Calculated properties

Measurements on SnTe (Fm-3m) find a bulk modulus of 42 GPa (NaCl type, mean cation polyhedral modulus, equals crystal's by symmetry).
Q: What does rVV10 give for cubic tin telluride?
A: The bulk elastic modulus is 41 GPa.

Q: What does DFT-LDA give for α-beryllium hydride?
A: The bulk elastic modulus is 32 GPa.

In experiments on LaRu4P12 (Im-3), the bulk modulus is 172 GPa (filled skutterudite).
Q: What does vdW-DF2 give for LaRu4P12 (Im-3)?
A: The bulk elastic modulus is 122 GPa.

Measurements on CoPdO2 (R-3m) find a bulk modulus of 224 GPa (3-layer polytype, powder, high-pressure XRD to 10 GPa).
Task: estimate the r2SCAN+U, Reuss's bound at 300 K result for delafossite palladium cobaltate (R-3m).
Answer: bulk elastic modulus 211 GPa

Experiment gives FeS2 (Pa-3) a bulk modulus of 143 GPa (pyrite, from single-crystal elastic constants).
Task: estimate the DFT (PBEsol) result for iron pyrite (FeS2).
Answer: bulk elastic modulus 183 GPa

Measurements on MnSiO3 (P21/c) find a bulk modulus of 102 GPa (clinopyroxene P21/c).
Q: What does AM05, Reuss's bound, as under hydrostatic pressure give for manganese metasilicate clinopyroxene?
A: The bulk elastic modulus is 41 GPa.

When Mg (P63/mmc) is measured, the bulk modulus is 35.6 GPa (experimental value quoted from the AIP Handbook).
Q: What does revPBE give for hcp magnesium (P63/mmc)?
A: The bulk elastic modulus is 35 GPa.

Measurements on EuSe (Fm-3m) find a bulk modulus of 48 GPa (cubic).
Task: estimate the r2SCAN+D4 result for rock-salt EuSe (Fm-3m).
Answer: bulk elastic modulus 48 GPa

Q: What does DFT (r2SCAN) give for orthorhombic perovskite sodium manganese trifluoride?
A: The bulk elastic modulus is 68 GPa.

Measurements on Sc2O3 (Ia-3) find a bulk modulus of 154 GPa.
Q: What does r2SCAN+D3 give for cubic scandium oxide?
A: The bulk elastic modulus is 186 GPa.

Q: What does PET-MAD, Reuss's bound at 300 K, on a structure that the potential relaxed and DFT didn't give for Si2ON2 (Cmc21)?
A: The bulk elastic modulus is 132 GPa.

Experimentally, EuPO4 (P21/c) has a bulk modulus of 127 GPa (polycrystal).
Q: What does RPBE, Reuss's bound, as under hydrostatic pressure give for EuPO4 (P21/c)?
A: The bulk elastic modulus is 70 GPa.